Formula; Symmetry; System; Method; Remark; Highest phonon wavenumber at q = 0 (without LO–TO splitting) [cm^-1]; lab value
intermetallic Ir4Ga3Zn; P4/mmm; -; DFT-PBEsol; without LO-TO splitting; 265; -
Ga6N2P3As; P3m1; -; MACE-MPA-0 (machine-learned potential); without LO-TO splitting; 504; -
strontium copper oxide SrCuO2; Cmcm; +3.6% shear strain between [010] and [001]; DFT-r2SCAN; without LO-TO splitting; 578; unstrained SrCuO2 (Cmcm): highest zone-centre phonon = 580 cm⁻¹ (single crystal, polarized far-infrared reflectivity fit)
Sc3IrGaAl2Ge2; Amm2; -; PET-OMat-S (machine-learned potential); without LO-TO splitting; 357; -